triclinic Br3Cl6K3Mo2 (#1) / r2SCAN+U+rVV10 / maximum local magnetic moment 2.05 Bohr magnetons / net magnetization 0.00 T / ferromagnetic stabilization energy relative to the lowest competing magnetic order -30 meV per magnetic atom
Ca2YSi4 (P-4m2) / r²SCAN / maximum local magnetic moment 0.06 Bohr magnetons / net magnetization 0.05 T / abs((N_↑ − N_↓)/(N_↑ + N_↓)) at EF 9 % / ferromagnetic stabilization energy relative to the lowest competing magnetic order 8.2 meV per magnetic atom
GdPt2Sn (P63/mmc) / PBE / maximum local magnetic moment 6.96 Bohr magnetons / net magnetization 0.00 T / abs((N_↑ − N_↓)/(N_↑ + N_↓)) at EF 0.0 % / ferromagnetic stabilization energy relative to the lowest competing magnetic order -1 meV per magnetic atom
orthorhombic BaMnOS (#63) / r2SCAN+rVV10 / maximum local magnetic moment 3.66 Bohr magnetons / net magnetization 0.00 T / ferromagnetic stabilization energy relative to the lowest competing magnetic order -189.7 meV per magnetic atom
triclinic FeMnS4Tl3 (#1) / r²SCAN / maximum local magnetic moment 3.68 Bohr magnetons / net magnetization 0.00 T / ferromagnetic stabilization energy relative to the lowest competing magnetic order -402 meV per magnetic atom
hexagonal Cu3La4O12Re (#194) / r²SCAN (remark: the magnetic order is undecided) / maximum local magnetic moment 0.45 Bohr magnetons / net magnetization 0.08 T / abs((N_↑ − N_↓)/(N_↑ + N_↓)) at EF 20 % / ferromagnetic stabilization energy relative to the lowest competing magnetic order 0.0 meV per magnetic atom
RbCuFeF6 (P1) / r²SCAN / maximum local magnetic moment 3.95 Bohr magnetons / net magnetization 0.00 T / ferromagnetic stabilization energy relative to the lowest competing magnetic order -57 meV per magnetic atom
tetragonal AuGd2O5Rb (#127) / PBE / maximum local magnetic moment 6.78 Bohr magnetons / net magnetization 0.00 T / ferromagnetic stabilization energy relative to the lowest competing magnetic order -4 meV per magnetic atom
tetragonal CoNaO2 (#122) / r2SCAN+U / maximum local magnetic moment 2.77 Bohr magnetons / net magnetization 0.00 T / ferromagnetic stabilization energy relative to the lowest competing magnetic order -266 meV per magnetic atom
tetragonal Cl4Rb2V (#139) / r2SCAN+rVV10 / maximum local magnetic moment 2.44 Bohr magnetons / net magnetization 0.00 T / ferromagnetic stabilization energy relative to the lowest competing magnetic order -48 meV per magnetic atom
orthorhombic CoF4Rb (#63) / r2SCAN+U / maximum local magnetic moment 3.07 Bohr magnetons / net magnetization 0.00 T / ferromagnetic stabilization energy relative to the lowest competing magnetic order -124 meV per magnetic atom
tetragonal CoLaO4Sr (#129) / r2SCAN+U / maximum local magnetic moment 2.73 Bohr magnetons / net magnetization 0.00 T
monoclinic AgF7Ir (#12) / r²SCAN / maximum local magnetic moment 0.87 Bohr magnetons / net magnetization 0.15 T / ferromagnetic stabilization energy relative to the lowest competing magnetic order 0.0 meV per magnetic atom
NaFe4S4 (Cmmm) / r2SCAN+rVV10 / maximum local magnetic moment 3.07 Bohr magnetons / net magnetization 0.00 T / abs((N_↑ − N_↓)/(N_↑ + N_↓)) at EF 0.0 % / ferromagnetic stabilization energy relative to the lowest competing magnetic order -165 meV per magnetic atom
triclinic Cs2NiSe2 (#2) / r2SCAN+rVV10 / maximum local magnetic moment 1.27 Bohr magnetons / net magnetization 0.00 T / ferromagnetic stabilization energy relative to the lowest competing magnetic order -19.2 meV per magnetic atom
rhombohedral IrMg2NiO6 (#146) / r2SCAN+U (remark: the magnetic order is undecided) / maximum local magnetic moment 1.63 Bohr magnetons / net magnetization 0.00 T
tetragonal CoO (#131) / r2SCAN+U / maximum local magnetic moment 2.55 Bohr magnetons / net magnetization 0.00 T / ferromagnetic stabilization energy relative to the lowest competing magnetic order -69.9 meV per magnetic atom; vs experiment: CoO (NaCl type): ordered moment 3.8 μB (for Co, low temperature, type 2 structure, moment 11.5 deg from [001], neutron diffraction)
La4Ag4O9 (Cm) / r²SCAN / maximum local magnetic moment 0.75 Bohr magnetons / net magnetization 0.00 T / ferromagnetic stabilization energy relative to the lowest competing magnetic order -59 meV per magnetic atom
CrFeCoGe (I-4m2) / r²SCAN / maximum local magnetic moment 2.24 Bohr magnetons / net magnetization 0.00 T / abs((N_↑ − N_↓)/(N_↑ + N_↓)) at EF 0.0 % / ferromagnetic stabilization energy relative to the lowest competing magnetic order -20 meV per magnetic atom; vs experiment: CrFeCoGe (F-43m): saturation moment per atom 0.7625 μB (polycrystal, 1.8 K, VSM)
NiScO3 (Cmcm) / r2SCAN+U / maximum local magnetic moment 1.08 Bohr magnetons / net magnetization 0.00 T / abs((N_↑ − N_↓)/(N_↑ + N_↓)) at EF 0.0 % / ferromagnetic stabilization energy relative to the lowest competing magnetic order -38 meV per magnetic atom
Li3ScIrO6 (C2) / r²SCAN / maximum local magnetic moment 1.14 Bohr magnetons / net magnetization 0.00 T / ferromagnetic stabilization energy relative to the lowest competing magnetic order -29 meV per magnetic atom
CoZrI4Br2 (C2/m) / r2SCAN+U / maximum local magnetic moment 2.58 Bohr magnetons / net magnetization 0.00 T / ferromagnetic stabilization energy relative to the lowest competing magnetic order -5 meV per magnetic atom
monoclinic Cu2Gd4S7 (#12) / PBE / maximum local magnetic moment 6.86 Bohr magnetons / net magnetization 0.00 T / ferromagnetic stabilization energy relative to the lowest competing magnetic order -5 meV per magnetic atom
L10 CoNi (#123) / PBE / maximum local magnetic moment 1.77 Bohr magnetons / net magnetization 1.28 T / abs((N_↑ − N_↓)/(N_↑ + N_↓)) at EF 71 % / ferromagnetic stabilization energy relative to the lowest competing magnetic order 75 meV per magnetic atom; vs experiment: CoNi (alloy, Fm-3m): saturation moment per atom 1.235 μB (magnetic induction); CoNi (Fm-3m): ordered moment 1.8 μB (for Co, neutron diffraction)
monoclinic Cu2O3Tc (#12) / r²SCAN / maximum local magnetic moment 1.68 Bohr magnetons / net magnetization 0.00 T / ferromagnetic stabilization energy relative to the lowest competing magnetic order -8 meV per magnetic atom
triclinic Fe2MgO6Si (#2) / PBE / maximum local magnetic moment 3.44 Bohr magnetons / net magnetization 0.00 T / ferromagnetic stabilization energy relative to the lowest competing magnetic order -398 meV per magnetic atom
orthorhombic F6LiNiZn (#35) / r2SCAN+U (remark: the magnetic order is undecided) / maximum local magnetic moment 1.73 Bohr magnetons / net magnetization 0.00 T / ferromagnetic stabilization energy relative to the lowest competing magnetic order -1 meV per magnetic atom
rhombohedral MnNi2O6Te (#146) / r2SCAN+U / maximum local magnetic moment 4.16 Bohr magnetons / net magnetization 0.00 T / ferromagnetic stabilization energy relative to the lowest competing magnetic order -20.8 meV per magnetic atom
monoclinic Ba2CuO8P2 (#12) / HSE06 / maximum local magnetic moment 0.76 Bohr magnetons / net magnetization 0.00 T / ferromagnetic stabilization energy relative to the lowest competing magnetic order -7 meV per magnetic atom
triclinic LuO6U2 (#2) / r²SCAN / maximum local magnetic moment 1.47 Bohr magnetons / net magnetization 0.30 T / abs((N_↑ − N_↓)/(N_↑ + N_↓)) at EF 100 % / ferromagnetic stabilization energy relative to the lowest competing magnetic order 9 meV per magnetic atom
monoclinic Ge2MnO6Sr (#15) / r2SCAN+U / maximum local magnetic moment 4.25 Bohr magnetons / net magnetization 0.00 T / ferromagnetic stabilization energy relative to the lowest competing magnetic order -5 meV per magnetic atom
orthorhombic F5IMnSr2 (#71) / HSE06 / maximum local magnetic moment 4.27 Bohr magnetons / net magnetization 0.00 T / ferromagnetic stabilization energy relative to the lowest competing magnetic order -11 meV per magnetic atom